How well do first-principles methods describe LuP3O9 (Cc)?

Volume
- calculated, r2SCAN: 14.28 Å³/atom
- experiment: 14.19 Å³/atom (293 K, diffraction)